{"compound": "LaBiFe2O6", "space_group": "R3", "system": "Ti substituting for Fe (site 2 of 2), 25% Ti", "method": "GGA-PBEsol", "lattice parameter a [Å]": 5.510, "lattice constant c [Å]": 13.41, "average nearest-neighbor distance at the 6-coordinate dopant site [Å]": 1.957, "change in average atomic volume [%]": 3.843}
{"compound": "Ca1 Co2 P2", "space_group": "No. 139", "method": "r²SCAN", "lattice parameter a [Å]": 3.843, "lattice constant c [Å]": 9.524, "lab value": "a = 3.858, c = 9.593 Å"}
{"compound": "KNaGeF6", "space_group": "F-43m", "system": "O substituting for F, 4.17% O", "method": "GGA-PBE", "lattice parameter a [Å]": 8.303, "d_avg (doped site to nearest atom) [Å]": 1.860, "change in average atomic volume [%]": 0.496}
{"compound": "Co2 Ni2 Si7 W1", "space_group": "No. 160", "system": "point defect Ga_Si (next to 1 Co, 3 Ni, 3 Si and 3 W), 4.76% Ga substitution", "method": "GGA-PBEsol", "lattice parameter a [Å]": 3.787, "lattice constant c [Å]": 38.13, "average nearest-neighbor distance at the 10-coordinate dopant site [Å]": 2.616, "change in average atomic volume [%]": 0.382}
{"compound": "Mg1 Na2 Se2", "space_group": "No. 72", "method": "r²SCAN", "lattice parameter a [Å]": 7.001, "lattice constant b [Å]": 11.38, "lattice constant c [Å]": 6.321}
{"compound": "cubic BAs", "space_group": "No. 216", "method": "GGA-PBE", "lattice parameter a [Å]": 4.817, "calculated density [g/cm^3]": 5.096, "⟨d_NN⟩ [Å]": 2.086, "average distance from B to its 4 nearest neighbors [Å]": 2.086, "lab value": "a = 4.776 Å (zincblende, 298 K), density 5.22 g/cm³"}
{"compound": "Cd1 Mg1 Se2", "space_group": "No. 122", "system": "point defect Bi_Se, 1-in-16 replacement", "method": "GGA-PBEsol", "lattice parameter a [Å]": 6.010, "lattice constant c [Å]": 12.25, "average nearest-neighbor distance at the 4-coordinate dopant site [Å]": 2.827, "change in average atomic volume [%]": 1.802}
{"compound": "Cl1 P1 Si1", "space_group": "No. 1", "system": "point defect Te_Cl, 1-in-10 replacement", "method": "PBE+D3(BJ)", "lattice parameter a [Å]": 5.598, "lattice constant b [Å]": 5.654, "lattice constant c [Å]": 6.158, "d_avg (doped site to nearest atom) [Å]": 2.493, "change in average atomic volume [%]": -1.671}
{"compound": "defect chalcopyrite CdGa2Se4", "space_group": "I-4", "method": "GGA-PBE", "lattice parameter a [Å]": 5.869, "lattice constant c [Å]": 10.98, "lab value": "a = 5.743, c = 10.756 Å (structure refinement)"}
{"compound": "MgO", "space_group": "Fm-3m", "method": "r²SCAN", "lattice parameter a [Å]": 4.195, "calculated density [g/cm^3]": 3.627, "⟨d_NN⟩ [Å]": 2.097, "average distance from Mg to its 6 nearest neighbors [Å]": 2.097, "lab value": "a = 4.214 Å (rocksalt, single crystal, XRD 002 reflection), density 3583 kg/m³ (periclase)"}
{"compound": "Hf2 N3 Ti1", "space_group": "No. 71", "method": "GGA-PBE", "lattice parameter a [Å]": 3.162, "lattice constant b [Å]": 4.461, "lattice constant c [Å]": 9.456, "calculated density [g/cm^3]": 11.13, "⟨d_NN⟩ [Å]": 2.218, "shortest interatomic distance d_min [Å]": 2.215}
{"compound": "Al1 Ga2 In1 O6", "space_group": "No. 146", "system": "point defect Cd_In, 1-in-4 replacement", "method": "LDA", "lattice parameter a [Å]": 5.031, "lattice constant c [Å]": 13.48, "average nearest-neighbor distance at the 6-coordinate dopant site [Å]": 2.229, "change in average atomic volume [%]": 0.321}
{"compound": "Ge1 Si5 Sn2", "space_group": "No. 111", "method": "r²SCAN", "lattice parameter a [Å]": 5.735, "lattice constant c [Å]": 5.780}
{"compound": "Lu1 S4 V1", "space_group": "No. 141", "system": "point defect Hf_V, 1-in-6 replacement", "method": "GGA-PBEsol", "lattice parameter a [Å]": 8.737, "lattice constant c [Å]": 7.192, "average nearest-neighbor distance at the 4-coordinate dopant site [Å]": 2.315, "change in average atomic volume [%]": 2.190}
{"compound": "C2 Ga1 V1", "space_group": "No. 156", "method": "GGA-PBEsol", "lattice parameter a [Å]": 3.371, "lattice constant c [Å]": 9.367}
{"compound": "Ir1 Mn3", "system": "slab model of the (0001) surface, ≈8-Å-thick layer", "method": "GGA-PBEsol", "lattice parameter a [Å]": 5.114, "⟨d_NN⟩ [Å]": 2.363, "out-of-plane distance between the outermost atoms [Å]": 6.003}
{"compound": "Al3 Ru2", "space_group": "No. 139", "method": "GGA-PBEsol", "lattice parameter a [Å]": 3.073, "lattice constant c [Å]": 14.25}
{"compound": "C2 Hf1 Ti1", "space_group": "No. 123", "method": "r²SCAN", "lattice parameter a [Å]": 3.187, "lattice constant c [Å]": 4.492}
{"compound": "Al7 Cu1", "space_group": "No. 12", "system": "point defect Cd_Al (site 1 of 4), 1-in-21 replacement", "method": "GGA-PBEsol", "lattice parameter a [Å]": 12.05, "lattice constant b [Å]": 2.844, "lattice constant c [Å]": 9.330, "average nearest-neighbor distance at the 12-coordinate dopant site [Å]": 2.855, "change in average atomic volume [%]": 1.622}
{"compound": "C1 Ge1 Si10", "space_group": "No. 1", "method": "GGA-PBE", "lattice parameter a [Å]": 3.780, "lattice constant b [Å]": 7.534, "lattice constant c [Å]": 8.398}
{"compound": "Ge1 Ni1 Pd1 Si1", "system": "slab model of the (100) surface, thickness: approx. 8 Å, indexing: ordered cell", "method": "GGA-PBE", "lattice parameter a [Å]": 5.708, "lattice constant b [Å]": 6.028, "⟨d_NN⟩ [Å]": 2.352, "out-of-plane distance between the outermost atoms [Å]": 6.829}
{"compound": "Si3 Sn1", "space_group": "No. 51", "method": "GGA-PBE", "lattice parameter a [Å]": 4.001, "lattice constant b [Å]": 4.084, "lattice constant c [Å]": 11.63, "calculated density [g/cm^3]": 3.546, "⟨d_NN⟩ [Å]": 2.443, "closest contact distance among atoms other than hydrogen [Å]": 2.397}
{"compound": "Ge3Sc2Se3Te3", "space_group": "P-1", "method": "GGA-PBEsol", "lattice parameter a [Å]": 5.625, "lattice constant b [Å]": 6.981, "lattice constant c [Å]": 7.965}
{"compound": "Co1 Ni1 Pd1 Si6", "space_group": "No. 156", "system": "point defect Ru_Ni, 1-in-4 replacement", "method": "r²SCAN", "lattice parameter a [Å]": 3.834, "lattice constant c [Å]": 9.785, "average nearest-neighbor distance at the 8-coordinate dopant site [Å]": 2.413, "change in average atomic volume [%]": 1.276}
{"compound": "C2 Si1 Ta1", "space_group": "No. 160", "method": "GGA-PBE", "lattice parameter a [Å]": 3.214, "lattice constant c [Å]": 16.70}
{"compound": "Hf2 Mo1 N6 Ti3", "space_group": "No. 8", "method": "GGA-PBEsol", "lattice parameter a [Å]": 13.39, "lattice constant b [Å]": 3.049, "lattice constant c [Å]": 6.123, "calculated density [g/cm^3]": 9.294, "⟨d_NN⟩ [Å]": 2.113, "cell angle beta (conventional cell) [deg]": 103.4}
{"compound": "WMoSe2Te2", "space_group": "P3m1", "method": "rev-vdW-DF2", "lattice parameter a [Å]": 3.418, "lattice constant c [Å]": 27.13}
{"compound": "Bi1 S3 Sb1", "system": "point defect Ti_Bi in a sheet, 1-in-4 replacement", "method": "GGA-PBE", "lattice parameter a [Å]": 3.972, "lattice constant b [Å]": 6.804, "out-of-plane distance between the outermost atoms [Å]": 6.508, "average nearest-neighbor distance at the 6-coordinate dopant site [Å]": 2.543, "per-atom area change ΔA/A_0 [%]": -1.683}
{"compound": "ZnGeN2", "space_group": "R3m", "system": "Ag substituting for Zn, 1 in 7", "method": "GGA-PBE", "lattice parameter a [Å]": 3.228, "lattice constant c [Å]": 16.20, "average nearest-neighbor distance at the 4-coordinate dopant site [Å]": 2.191, "change in average atomic volume [%]": 1.726}
{"compound": "Ag4 Na4 S1 Se1 Te2", "space_group": "No. 107", "system": "point defect Cd_Ag, 1-in-8 replacement", "method": "GGA-PBEsol", "lattice parameter a [Å]": 6.129, "lattice constant c [Å]": 14.74, "average nearest-neighbor distance at the 10-coordinate dopant site [Å]": 3.027, "change in average atomic volume [%]": 2.336}
{"compound": "C1 Ta1", "space_group": "No. 186", "method": "GGA-PBE", "lattice parameter a [Å]": 3.430, "lattice constant c [Å]": 16.58}
{"compound": "C1 Hf1 N3 Zr3", "space_group": "No. 160", "method": "GGA-PBEsol", "lattice parameter a [Å]": 3.232, "lattice constant c [Å]": 31.68}